crystal	symmetry	case	theory	remark	result	observed
Ba6Mg2In	Fmmm	(010) surface, 14.9 Å film	GGA-PBEsol	-	mean density of states in a window of roughly ±0.2 eV centred on EF 1.039 states/eV per atom	-
Ba4GeP	P4/mmm	Cl-on-P substitution, 1 in every 4 substituted	HSE	-	substitutional energy -0.3 eV	-
WCr	Pm-3m	(110) surface, 8.5 Å film	HSE	doubtful: it includes the strain energy of another functional's geometry	specific surface energy 3.9 J/m²	-
GaAlSSe2	Cc	-	PET-MAD-S 1.6 (machine-learned potential)	-	polycrystalline transverse sound velocity 2.374 km/s; θD from elastic constants 270.1 K	-
Cu4Ag3	R3	Li-on-Cu substitution (site 1 of 2), doped with 25% lithium	DFT-LDA	-	mean density of states in a window of roughly ±0.4 eV centred on EF 0.277 states/eV per atom	-
NbTiSc2Ge2	P-4m2	-	GGA-PBEsol	-	mean density of states in a window of roughly ±0.2 eV centred on EF 0.879 states/eV per atom; Voigt–Reuss–Hill shear modulus 46.28 GPa; E_VRH 122.3 GPa; C11 140.2 GPa; C12 122.2 GPa; C13 67.75 GPa	-
SnCsF2Br	Cm	(010) surface, 10.7 Å thick	BEEF-vdW	doubtful: it includes the strain energy of another functional's geometry	specific surface energy 0.1 J/m²	-
Zr3Mg	Pmmn	-	HSE	-	mean density of states in a window of roughly ±0.2 eV centred on EF 0.665 states/eV per atom	-
SnPbO3	C2/m	-	r²SCAN	-	cell volume per atom 16 A^3/atom	SnPbO3 (Fd-3m): volume = 15.39 Å³/atom (diffraction)
Au2RhY	I-4m2	neutral Rh-on-Au antisite defect (site 2 of 2), supercell size: 32 atoms, reference: pure elements	r²SCAN	-	formation energy 0.8 eV	-
In2Al5Sb7	I-4m2	Sn substituting for Al (site 3 of 3), 1 in 10	optB88-vdW	-	substitutional energy 1.2 eV	-
In5P3S3	Pm	Zn-on-In substitution (next to 1 P and 3 S), 1 in every 15 substituted	r²SCAN	-	substitutional energy 0.9 eV	-
TaSr2BaN3	Amm2	-	PET-MAD-S 1.6+D3(BJ) (machine-learned potential)	-	cell volume per atom 21 A^3/atom	-
AgAu5Pd6	P2/m	(001) surface, 20.6 Å thick	HSE	-	calculated energy band gap 0.0 eV	-
Lu7YC3N	Cm	-	r²SCAN+SOC	doubtful: it includes the strain energy of another functional's geometry	ΔEf -0.7 eV per atom	-
Mg6La2Si3	P31m	neutral Mg vacancy (7-fold site), 66-atom cell	HSE12	doubtful	mean density of states in a window of roughly ±0.4 eV centred on EF 0.216 states/eV per atom	-
PtTeSe3S	P1	-	B1WC	-	calculated energy band gap 0.8 eV	-
CdI2-type TiTe2	-	vanadium-on-Ti substitution, 1 in every 9 substituted	r²SCAN+D3(BJ)	-	unit-cell edge length a 3.772 Å; lattice constant c 6.549 Å; average distance from the impurity site to the 6 nearest atoms 2.755 Å; lattice volume change on a per-atom basis -0.460 %	-
CuPd5As	P4/mmm	Ge-on-As substitution, 1 in every 4 substituted	r²SCAN	-	substitutional energy 0.0 eV	-
Al3V2	P4/m	(100) surface, 9.0 Å thick	GGA-PBEsol	-	mean density of states in a window of roughly ±0.2 eV centred on EF 0.785 states/eV per atom	-
low cristobalite (SiO2)	-	(001) surface, 7.0 Å thick	HSE	-	calculated direct band gap 5.415 eV	bulk SiO2 (P42/mnm): optical gap = 8.75 eV (single crystal, 290 K, optical absorption threshold)
W5NbTa3	Imm2	-	r²SCAN-L	-	calculated energy band gap 0.0 eV	-
PdPt14W	P4/mmm	neutral W-on-Pt antisite defect (site 2 of 5), supercell size: 32 atoms, reference: pure elements	optB86b-vdW	doubtful: it includes the strain energy of another functional's geometry	formation energy -0.2 eV	-
PdRh2Mg6	P-3m1	-	HSE	doubtful: it includes the strain energy of another functional's geometry	ΔEf -0.5 eV per atom	-
Bi2Te2Se	P21/m	(010) surface, 8.7 Å thick	GGA-PBEsol	doubtful: the cells may differ in a second way, such as a distortion that only some of them made, so their differences needn't come from the stated change	specific surface energy 0.3 J/m²	-
CuCa2O3	Immm	P-on-Cu substitution, 1 in every 5 substituted	r²SCAN	-	substitutional energy -1.6 eV	-
AlIn2P3	Cmc21	(010) surface, 10.5 Å thick	HSE12s	doubtful: it includes the strain energy of another functional's geometry	specific surface energy 0.6 J/m²	-
IrRu5W2	I4/mmm	Pt-on-Ir substitution, 1 in every 4 substituted	GGA-PBEsol	-	mean density of states in a window of roughly ±0.4 eV centred on EF 0.757 states/eV per atom	-
Mg3Y2Ge2	P-1	-	HSE	-	mean density of states in a window of roughly ±0.4 eV centred on EF 0.410 states/eV per atom	-
ZnCd2Te3	Cc	As-on-Te substitution (site 2 of 3), 1 in every 18 substituted	BLYP	-	calculated largest eigenvalue gap in the neighborhood of the Fermi level 0.784 eV; calculated highest occupied to lowest unoccupied eigenvalue gap 0.000 eV	-
Mn2Ti3Hf	P4/mmm	(101) surface, 11.4 Å thick	GGA-PBEsol	-	mean density of states in a window of roughly ±0.2 eV centred on EF 1.044 states/eV per atom; spin polarization near the Fermi level -14.96 %; maximum site-projected spin moment 2.942 μB	-
Co2CaSi2	-	(100)-oriented film, film thickness ~10 Å	r²SCAN	-	mean density of states in a window of roughly ±0.2 eV centred on EF 0.612 states/eV per atom	-